Calculated properties

[hybrid DFT (HSE06)] AgCuHgGeTe4 (#82): calculated energy band gap = 0.23 eV
[PBEsol+DMFT] VAg5 (#10), at 3 GPa: calculated energy band gap = 0.00 eV
[r2SCAN+D3(BJ)] C3H6N8 (#2), at 2 GPa: calculated energy band gap = 4.26 eV
[DFT (LDA)] TaCo2Al3 (#123): calculated energy band gap = 0.00 eV
[DFT (PBEsol)] La6MoO12 (R-3): calculated energy band gap = 2.45 eV
[hybrid DFT (HSE06)] ordered MgPbP1.5As0.5 (#5), on the lattice of Mg2Sn2P3As: calculated energy band gap = 1.12 eV
[MN15-L] Ti2V2C3 (#160), -2% biaxial strain in the (0001) plane: calculated energy band gap = 0.00 eV
[DFT (PBEsol)] Cd7Cu (#69), on the lattice of Ag7Cu: calculated energy band gap = 0.00 eV
[hybrid DFT (HSE06)] Sr2NbO4 (#139): calculated energy band gap = 0.00 eV
[BEEF-vdW] In3Ga4SbAs6 (#8), -1% biaxial strain in the (001) plane: calculated energy band gap = 0.00 eV
[vdW-DF] PbHg3SSe3 (#156): calculated energy band gap = 0.25 eV
[DFT (PBEsol)] ordered Mg0.2Cd0.4Hg0.4Te (#44), +4.5% biaxial strain in the (001) plane, other dimensions held (remark: doubtful: the gap is so narrow that the bands may be crossed or inverted): calculated energy band gap = 0.02 eV
[hybrid DFT (HSE06)] Hf3Co2Ni3 (#189): calculated energy band gap = 0.00 eV
[HSEsol] CoPSe (P21/c), +2.4% biaxial strain in the (100) plane, other dimensions held: calculated energy band gap = 0.76 eV
[HSE06+D3] C24H14N2O2S2 (#14): calculated energy band gap = 1.64 eV; vs lab value: C24H14N2O2S2 (P21/c): optical gap 1.8 eV (film, UV-Vis absorption)
[hybrid DFT (HSE06)] Ni5Cu (P-6m2): calculated energy band gap = 0.00 eV
[AM05] Cu2SiSe3 (Cc), +2.25% biaxial strain in the (010) plane, other dimensions held: calculated energy band gap = 0.27 eV
[GAM] Ti3TaZn2C2 (P3m1): calculated energy band gap = 0.00 eV
[rSCAN] MgTaRuIr (#216) (remark: doubtful: the gap is so narrow that the bands may be crossed or inverted): calculated energy band gap = 0.02 eV
[HSEsol] Ti4NiAg (#123): calculated energy band gap = 0.00 eV
[HSE12] InGaS3 (Cmc21), +1% uniaxial strain along [001]: calculated energy band gap = 3.07 eV; vs lab value: unstrained InGaS3 (P61): band gap 2.73 eV (imaging spectroscopic ellipsometry)
[rVV10] C6Cl4S4 (#14), -1.2% uniaxial strain along [001]: calculated energy band gap = 1.00 eV
[hybrid DFT (HSE06)] Sr2Fe2BiSbN (#8), on the lattice of Sr2Fe2BiAsN: calculated energy band gap = 0.00 eV
[B1WC] NiAg2Mn2O6 (#146): calculated energy band gap = 2.58 eV